DFT results

1. TiNb3 (P4/mmm), on the lattice of TiW3: PBEsol calculated E_gap 0.00 eV
2. MgCaO2 (R-3m, No. 166): LDA (VWN) calculated E_gap 4.30 eV
3. antifluorite Li2O: HSE06@PBE calculated E_gap 6.67 eV; vs expt.: band gap = 8.0 eV (single crystal)
4. AlBAs2 (R3m, No. 160), (0001) biaxial strain, ε = -1.5%: PBE calculated E_gap 0.32 eV
5. 2H-SiC, (0001) biaxial strain, ε = +2%: PBE0@PBE calculated E_gap 3.95 eV; vs expt.: unstrained SiC (2H, P63mc): band gap = 3.2 eV
6. MgZnO2 (P-6m2, No. 187): PBEsol+U calculated E_gap 2.17 eV; vs expt.: Mg0.5Zn0.5O (alloy): band gap = 4.5 eV (film)
7. LiF: PBE+D3(BJ) calculated E_gap 9.18 eV; vs expt.: band gap = 14.2 eV (single crystal, direct)
8. CaCP2 (R-3m, No. 166): HSE06@PBE calculated E_gap 1.35 eV
9. B2 RuGa, at 6 GPa: r2SCAN calculated E_gap 0.00 eV
10. Ca4S3O (Pm-3m, No. 221): PBEsol calculated E_gap 2.12 eV
11. Na2HgI4 (P-42m, No. 111), constrained to the Ag2HgI4 lattice: LDA calculated E_gap 1.61 eV
12. ZnSe, (110) biaxial strain, ε = +3%: HSE03 calculated E_gap 1.92 eV; vs expt.: unstrained ZnSe (F-43m): band gap = 2.58 eV (298 K)
13. Al2AsSb (P-4m2, No. 115), (001) biaxial strain, ε = +1.5%: GW (G0W0 from PBE) calculated E_gap 1.21 eV
14. β-HgS: HSE06 calculated E_gap 0.43 eV; vs expt.: HgS (F-43m): optical gap = 0.54 eV (film, absorption edge from transmission and reflection)
15. ZrHg3 (Pm-3m, No. 221): PBEsol calculated E_gap 0.00 eV; vs expt.: band gap = 0 eV (a metal, no gap)
16. YNiSb (F-43m), at 1 GPa: GW (G0W0 from PBE) calculated E_gap 0.89 eV
17. WMo5Pt2 (P-4m2, No. 115): LDA+SOC calculated E_gap 0.00 eV
18. Pd2AuCuSn (P3m1, No. 156): r2SCAN calculated E_gap 0.00 eV
19. W2RuPt (Pmm2, No. 25): PBE calculated E_gap 0.00 eV
20. SrAlSiH (P3m1, No. 156), (0001) biaxial strain, ε = -2.25%: PBE calculated E_gap 0.83 eV; vs expt.: unstrained SrAlSiH (P3m1): optical gap = 0.63 eV (at an unstated temperature, by optical absorption)
21. AlN: HSE06 calculated E_gap 5.54 eV; vs expt.: band gap = 6.2 eV (2H, 300 K)
22. Mg3ZnO4 (Pm-3m, No. 221), (001) biaxial strain, ε = -3%: PBEsol+D3(BJ) calculated E_gap 2.47 eV
23. AlWCN (P3m1, No. 156): HSE06 calculated E_gap 0.00 eV
24. rock-salt NaBr (Fm-3m, No. 225): GW (G0W0 from PBE) calculated E_gap 6.62 eV; vs expt.: band gap = 7.7 eV (single crystal)
25. rock-salt LiBr, at 5 GPa: PBE calculated E_gap 5.60 eV; vs expt.: LiBr (rock salt, Fm-3m) at ambient pressure: band gap = 7.6 eV (mostly low-temperature values)
26. c-BN: LAK calculated E_gap 5.48 eV; vs expt.: band gap = 6.17 eV (cubic, single crystal, indirect, derived from free exciton emission, cathodoluminescence)
27. rutile GeO2 (P4_2/mnm, No. 136): GW (G0W0 from PBE) calculated E_gap 3.61 eV; vs expt.: band gap = 4.68 eV (rutile)
28. B3 BeTe, +2% strain along the [111] axis, no transverse cell relaxation: HSE06 calculated E_gap 2.60 eV; vs expt.: unstrained BeTe (F-43m): band gap = 2.8 eV (indirect)
29. zinc-blende CdTe (F-43m), -2% biaxial strain in the (001) plane: RPBE calculated E_gap 0.88 eV; vs expt.: unstrained CdTe (sphalerite, F-43m): band gap = 1.5 eV (at Γ)
30. PtO2 (P4_2/mnm, No. 136), constrained to the SnO2 lattice: r2SCAN calculated E_gap 0.00 eV; vs expt.: PtO2 (P-3m1): band gap = 1.3 eV (film, optical)
31. half-Heusler TiNiSn (F-43m, No. 216): PBEsol calculated E_gap 0.45 eV
32. ScAlN2 (P3m1, No. 156): HSE06 calculated E_gap 4.52 eV